Simulation summary

r²SCAN run on Pt8Ge [I4/mmm, #139] finished: density = 19.82 g/cm³, energy above competing phases = 52 meV/atom, cohesive energy = 5.57 eV/atom, states at Fermi level = 1.11 per eV per atom
r²SCAN run on MgBe10C4N2 [R-3m, #166], neutral V(N) defect finished: change of the net moment by a vacancy = 0.00 μB
r2SCAN+rVV10 run on Cs2HgTe [Fm-3m, #225] finished: bulk modulus = 15 GPa
r²SCAN run on Zr4O11H6 [C2, #5] finished: net moment = 0.0 μB/atom
r²SCAN run on In8Te [P-3m1, #164], (01-13) surface plane (remark: on (01−13), nearest to In) finished: energy of CO2's fragments side by side in r2SCAN = 0.78 eV
r²SCAN run on Hf4Tl2GaN2 [P-6m2, #187] finished: density = 12.89 g/cm³, cohesive energy = 5.61 eV/atom, states at Fermi level = 0.28 per eV per atom
r2SCAN+rVV10 run on Rb2SnTe4 [P-1, #2] finished: density = 4.53 g/cm³, energy above competing phases = 61 meV/atom, cohesive energy = 2.84 eV/atom
r²SCAN run on SiC [Pa-3, #205], (111) surface plane (remark: may be polar) finished: surface energy = 2.0 J/m2; vs observed: SiC (phase not stated): mean surface energy 2.8 J/m² (ceramic)
r2SCAN+rVV10 run on Ca3Mg5F16 [P2/c, #13], (110) surface plane finished: surface energy = 0.9 J/m2
r2SCAN+rVV10 run on MgBe2Te3 [Cc, #9] finished: density = 4.58 g/cm³, energy above competing phases = 49 meV/atom, cohesive energy = 3.45 eV/atom
r²SCAN run on Ir5Be3Si2 [R-3m, #166] finished: bulk modulus = 289 GPa
derived from HSE06, and from the study of a defect (r2SCAN, against HSE06's band edges, with one trapped carrier's self-interaction removed) run on SrSc2O4 [Cmcm], Mg on Sc's site finished: distance of the dopant's acceptor level from the nearer band edge = 1.26 eV
r²SCAN run on BaCuSF [P4/nmm] finished: shear modulus = 31 GPa, Young's modulus = 79 GPa
r²SCAN run on tetragonal LiBO2 finished: shear modulus = 121 GPa, Young's modulus = 293 GPa
r2SCANh run on Ag32AsO16N15S8 [P1, #1] finished: volume = 15 Å³/atom
r²SCAN run on Co3BeSi2 [Cmmm], (010) surface finished: work function = 4.9 eV
HSE06 run on SrSn2S3 [Imm2, #44] finished: calculated band gap = 0.7 eV
HSE06+D3 run on CaAl2Si2As2 [R-3m, #166] finished: energy of formation = -0.6 eV/atom
r²SCAN run on Ti3WAl2Si6 [Cm, #8] finished: energy of formation = -0.4 eV/atom
r²SCAN run on BaMn6Fe2Ga2As2 [I4/mmm, #139] finished: bulk modulus = 72 GPa
r²SCAN run on Au2Ir3Te9 [Cmcm] finished: energy of formation = -0.1 eV/atom
r2SCAN+rVV10 run on NbVO5 [P2_1/m, #11], (001) surface plane finished: surface energy = 0.5 J/m2
r²SCAN run on Sr2Ho3Ir4Si10 [P4/mbm] finished: volume = 18 Å³/atom
G0W0 with spin-orbit coupling run on Cs7Ca2H11 [I4/mmm, #139] finished: calculated band gap = 4.9 eV
HSE06+D3 run on CuHgSeBr [Pmma, #51] finished: energy of formation = -0.4 eV/atom
HSE06 run on NaHoP4O12 [P2_1/c, #14] (remark: 4f levels left out) finished: calculated least direct gap = 7.70 eV
HSE06 run on Sr23SiO24 [Amm2] finished: calculated band gap = 2.8 eV
r²SCAN run on senarmontite (Sb2O3) finished: volume = 18 Å³/atom; vs observed: volume 17.17 Å³/atom (diffraction)
r²SCAN run on Zr3Ge2O10 [I4_1/a, #88] finished: density = 5.97 g/cm³, energy above competing phases = 35 meV/atom, cohesive energy = 6.50 eV/atom
r²SCAN run on CoCu2In3 [Cmmm], (001) surface finished: work function = 4.4 eV
r²SCAN run on Pt8Zn [I4/mmm, #139] finished: volume = 15 Å³/atom
r²SCAN run on Lu2MgO4 [Fd-3m, #227] finished: energy of formation = -3.5 eV/atom